Compound & Symmetry & System & Method & Volume [Å³ per atom] & lab value \\
\hline
SrGaSn5 & R3m & - & DFT (r2SCAN) & 32.3 & - \\
tetragonal intermetallic ThMn$_{2}$Al$_{2}$ & I4/mmm, No. 139 & - & DFT (r2SCAN) & 19.9 & - \\
monoclinic niobium oxide NbO$_{2}$ & P2$_{1}$, No. 4 & non-spin-polarized & DFT (r2SCAN) & 11.9 & NbO2 (I41/a): volume 11.68 Å³/atom (diffraction) \\
monoclinic copper gold tantalum selenide CuAuTa$_{2}$Se$_{5}$ & P2$_{1}$/m, No. 11 & non-spin-polarized & r²SCAN+rVV10 & 21.4 & - \\
SrSnAs2 & I-42d & - & r²SCAN+rVV10 & 29.6 & - \\
monoclinic Ti$_{2}$GeO$_{2}$ & C2/m, No. 12 & - & DFT (PBEsol) & 12.1 & - \\
Sc2ZrNbN5 & Cmcm & no spin & DFT (r2SCAN) & 11.5 & - \\
orthorhombic manganese palladium fluoride Mn$_{3}$PdF$_{8}$ & Cmmm, No. 65 & - & r²SCAN+U & 13.4 & - \\
WMo2N6 & P1 & - & DFT (r2SCAN) & 14.2 & - \\
monoclinic La$_{3}$SrSbSe$_{4}$ & C2/c, No. 15 & - & DFT (r2SCAN) & 29.1 & - \\
hexagonal iron indium gallium oxide Fe$_{6}$In$_{7}$GaO$_{21}$ & P6$_{3}$/m, No. 176 & - & r²SCAN+U & 11.8 & - \\
monoclinic Sn$_{2}$InCuSiN$_{4}$ & P2$_{1}$/c, No. 14 & - & r²SCAN+rVV10 & 15.2 & - \\
orthorhombic lanthanum hafnium oxide La$_{2}$HfO$_{5}$ & Cmc2$_{1}$, No. 36 & - & DFT (r2SCAN) & 14.3 & - \\
NiAs-type AlP & - & - & r²SCAN+rVV10 & 15.9 & - \\
orthorhombic Ni$_{2}$CuSr$_{4}$LiN$_{4}$ & Cmmm, No. 65 & non-spin-polarized & DFT (r2SCAN) & 17.2 & - \\
orthorhombic silver gold silicide Ag$_{5}$Au$_{3}$Si$_{2}$ & Pmma, No. 51 & non-spin-polarized & DFT (r2SCAN) & 18.0 & - \\
Zn2InCrS5 & I4122 & - & r²SCAN+rVV10 & 19.7 & - \\
orthorhombic technetium arsenide Tc$_{4}$As$_{3}$ & Pnma, No. 62 & - & DFT (r2SCAN) & 14.6 & - \\
tetragonal titanium tantalum oxide TiTa$_{2}$O$_{6}$ & P4$_{2}$/mnm, No. 136 & - & r²SCAN+U+rVV10 & 11.7 & - \\
monoclinic europium titanium chromium arsenide EuTiCr$_{3}$As$_{5}$ & Cm, No. 8 & - & DFT (r2SCAN) & 18.9 & - \\
Ag2HgGeTe4 & P-42c & - & r²SCAN+rVV10 & 31.7 & - \\
triclinic intermetallic Ni$_{2}$Au & P$\bar{1}$, No. 2 & - & DFT (r2SCAN) & 13.2 & - \\
triclinic cobalt gallium tantalum sulfide CoGaTaS$_{5}$ & P$\bar{1}$, No. 2 & - & r²SCAN+rVV10 & 19.2 & - \\
monoclinic IrLi$_{2}$TeSe$_{5}$ & P2$_{1}$/m, No. 11 & - & DFT (r2SCAN) & 24.5 & - \\
orthorhombic rubidium ruthenium oxide RbRuO$_{2}$ & Cmcm, No. 63 & - & DFT (r2SCAN) & 21.7 & - \\
monoclinic aluminum niobium oxide AlNbO$_{3}$ & C2/m, No. 12 & - & DFT (r2SCAN) & 11.1 & - \\
orthorhombic Be$_{4}$O$_{3}$CN$_{2}$ & Amm2, No. 38 & - & DFT (r2SCAN) & 7.2 & - \\
MgAl4V3B4O16 & P21/m & - & r²SCAN+U & 9.0 & - \\
triclinic VTi$_{2}$TeSe$_{4}$ & P$\bar{1}$, No. 2 & - & r²SCAN+rVV10 & 22.0 & - \\
orthorhombic AuCo$_{4}$Cu$_{5}$Ca$_{2}$Ge$_{4}$O$_{24}$ & P222, No. 16 & - & DFT (r2SCAN) & 9.3 & - \\
MgCr2ZrTe5 & P-6m2 & - & r²SCAN+rVV10 & 27.7 & - \\
YAu3P2 & Cm & - & r²SCAN+rVV10 & 21.1 & - \\